Calculations on monoclinic WTiO4 (P21/c) (+2% uniaxial strain along [100]) with DFT (PBE) yield a longest distance from Ti to its first shell of neighbours of 2.053 Å and a mean transverse strain of -0.678 %.
With DFT (PBEsol), we obtain for hexagonal Ta2V3C5 (P-6m2) (on the lattice of Ta2Nb3C5) a calculated band gap of 0.00 eV.
Calculations on orthorhombic GaAlN2 (Ima2) with MACE-MPA-0 (machine-learned potential) yield a formation energy of -0.99 eV per atom.
With DFT (PBE), we obtain for InAl2N3 (Immm) (remark: doubtful) a mean electron effective mass of 0.34 electron masses.
Calculations on monoclinic TaNbP2O10 (Pm) with r2SCAN meta-GGA yield a formation energy of -2.25 eV per atom.
Calculations on tetragonal Al2AsSb (P-4m2) with DFT (PBE) (remark: without LO-TO splitting) yield a highest zone-center phonon frequency of 347 cm⁻¹.
Calculations on a sheet of TaWS4 with PW91 yield a work function of 5.89 eV.
Calculations on MgZrO3 (Amm2) with DFT-LDA yield a volume of 13.7 Å³ per atom.
Calculations on rhombohedral RbKSn2O3 (R-3m) with DFT (PBEsol) yield a volume of 22.0 Å³ per atom.
With DFT (PBEsol), we obtain for orthorhombic PtNiSi2 (Pmn21) (+0.75% uniaxial strain along [010]) a volume of 13.5 Å³ per atom.
With LAK, we obtain for cubic HfNiGe (F-43m) (remark: without LO-TO splitting) a highest zone-center phonon frequency of 249 cm⁻¹.
Calculations on CaSnO3 (R-3) (at 12 GPa) with DFT (PBEsol) yield a mean electron effective mass of 0.38 electron masses.
Calculations on MgCuO2 (P-6m2) (-1% biaxial strain in the (0001) plane) with DFT (PBEsol) yield a volume of 10.7 Å³ per atom.
Calculations on hexagonal SnSbF (P-6m2) with PBE+D3(BJ) yield a density of states within about 0.2 eV of the Fermi level of 0.476 states/eV per atom and a mean Fermi velocity of 6.984 10⁵ m/s.
Calculations on trigonal In4ScSbAs5N (P3m1) with DFT (PBEsol) yield a density of states within about 0.4 eV of the Fermi level of 0.176 states/eV per atom.
With AM05, we obtain for rhombohedral NbMoN2 (R-3m) a density of states within about 0.2 eV of the Fermi level of 0.667 states/eV per atom and a mean Fermi velocity of 5.463 10⁵ m/s.
Calculations on rhombohedral Ga3Al2PAs4 (R3m) (-2% uniaxial strain along [0001]) with MACE-MPA-0+D3(BJ) (machine-learned potential) yield a volume of 22.1 Å³ per atom.
With DFT (PBE), we obtain for Nb2SiN (P4/mmm) a volume of 14.0 Å³ per atom.
With BLYP, we obtain for hexagonal YPb2 (P6/mmm) a volume of 32.5 Å³ per atom. Experiment gives YPb2 (Cmcm) a volume of 27.77 Å³/atom (diffraction).
Calculations on tetragonal LuBa2Cu3O6 (P4/mmm) (+1.6% uniaxial strain along [001]) with PW91 (remark: doubtful) yield a density of states within about 0.4 eV of the Fermi level of 0.270 states/eV per atom.
Calculations on Ba2RuTaO6 (P4/mmm) with revTPSS yield a calculated band gap of 0.00 eV.
Calculations on Al4Te2SeS (P3m1) with PET-MAD-S 1.6+D3(BJ) (machine-learned potential) yield a shear modulus (Hill average) of 18.04 GPa, a Young's modulus (Hill average) of 44.60 GPa, an elastic constant C11 of 85.51 GPa, an elastic constant C12 of 22.05 GPa, an elastic constant C13 of 9.78 GPa and an elastic constant C33 of 31.94 GPa.
Calculations on tetragonal Li4SrTe2Br2 (P4/mmm) with SevenNet-0+D3(BJ) (machine-learned potential) (remark: without LO-TO splitting) yield a highest zone-center phonon frequency of 345 cm⁻¹.
Calculations on rutile HfO2 (P42/mnm) with TPSS yield a calculated smallest direct gap of 4.021 eV. Experimentally, HfO2 (phase not stated) has a smallest direct gap of 5.9 eV.